First-principles data

r²SCAN gives NbTiSiGe3 in C2, monoclinic a volume per atom of 16 A^3/atom.
HSE06 predicts that LuCu4In in F-43m, cubic has a volume per atom of 15 A^3/atom.
BEEF-vdW gives ordered Cd0.25Zn0.75Se0.5Te0.5 in Pm, monoclinic a volume per atom of 29 A^3/atom.
LDA predicts that RhPt2Zn in Cmmm, orthorhombic (-3% biaxial strain in the (001) plane) has a volume per atom of 13 A^3/atom.
HSE06 predicts that MoS3 in Imma (-1% biaxial strain in the (001) plane) has a volume per atom of 19 A^3/atom.
MS-B86bl predicts that Ti3WCo2 in P4/mmm, tetragonal has a volume per atom of 14 A^3/atom.
SevenNet-l3i5 (machine-learned potential) predicts that ScNi2Si2 in I4/mmm has a volume per atom of 14 A^3/atom.
PET-OMat-S (machine-learned potential) gives SrCdCu2As2 in P-3m1, trigonal a volume per atom of 20 A^3/atom.
PET-OMat-S (machine-learned potential) predicts that KNbO3 in R-3 has a volume per atom of 16 A^3/atom. When KNbO3 (P4mm) is measured, the volume is 12.98 Å³/atom (diffraction).
LDA gives RbAuSe2 in P4/mbm, tetragonal a volume per atom of 27 A^3/atom.
HSE06 gives Fe7Ga in Fm-3m, cubic a volume per atom of 13 A^3/atom.
N12 gives Hg2Al in P21/m, monoclinic a volume per atom of 22 A^3/atom.
PBEsol predicts that ordered Mg0.8Zn0.2S in I-4m2, tetragonal has a volume per atom of 22 A^3/atom.
r²SCAN+D3(BJ) predicts that K2SrSnS4 in I-42m has a volume per atom of 26 A^3/atom.
PET-OMat-S (machine-learned potential) gives HfTiNi2Si8 in P2/m a volume per atom of 15 A^3/atom.
rVV10 predicts that TiMoS3Se in P3m1, trigonal has a volume per atom of 20 A^3/atom.